* LiSb₂NbO₆ (P4mm): PBE+D3(BJ) (remark: without LO-TO splitting) highest-frequency Γ mode without LO–TO splitting 783 cm-1
* GeSiO4 (Cmmm): PBE0 calculated Eg (direct) 5.683 eV
* AuScSSe (Pmm2): PBE+D3(BJ) calculated energy gap 0.56 eV
* ZrAlC₂ (P4/mmm): DFT-PBE (remark: without LO-TO splitting) highest-frequency Γ mode without LO–TO splitting 644 cm-1
* LiInS₂ (P3m1): DFT-PBEsol electron effective mass 0.17 m_0
* H₂HfWO₆ (R-3): PET-OMAD-S (machine-learned potential) (remark: without LO-TO splitting) highest-frequency Γ mode without LO–TO splitting 1311 cm-1
* Ge₂CO₂, sheet, +1.5% in-plane biaxial strain: PET-MAD-S 1.6 (machine-learned potential) E_strain 4.621 meV/atom, average in-plane stress (tensile positive) 2.463 N/m
* delta-AuSn (P6₃/mmc): DFT-r2SCAN volume 22.9 Å³ per atom [measured: volume 22.35 Å³/atom (diffraction)]
* Na₃OCl (Pm-3m), at the lattice parameters of Na₃OBr: DFT-r2SCAN electron effective mass 0.38 m_0
* YN (P63/mmc): DFT (LDA) calculated Eg (direct) 0.840 eV [measured: YN (Fm-3m): smallest direct gap 1.45 eV (powder, optical absorption edge)]
* LaScAl₂O₆ (P-3m1), under biaxial strain of -0.5% in the (10-10) plane: DFT-PBE directionally averaged hole effective mass (harmonic mean) 1.789 m_0, E_strain 0.404 meV/atom, mean biaxial stress (tension positive) -1.071 GPa
* Ti₂S₂Te (I4₁md): PET-OMat-S (machine-learned potential) volume 22.6 Å³ per atom
* Hf₇CN₆ (R-3m): DFT-PBEsol volume 11.5 Å³ per atom
* InCu₃O₂ (R-3m), ε_biax = +1.6% in the (0001) plane, all other strains zero: PET-OMAD-S (machine-learned potential) E_strain 2.393 meV/atom, mean biaxial stress (tension positive) 1.558 GPa
* ZrV2N3 (C2/m): DFT-PBE (remark: doubtful: the run may have ended in a false, metastable or unconverged electronic or spin state) net spin moment 0.00 Bohr magnetons per atom
* half-Heusler HfPtGe (F-43m): DFT (LDA) (remark: doubtful: it includes the strain energy of another functional's geometry) E_form -1.00 eV/atom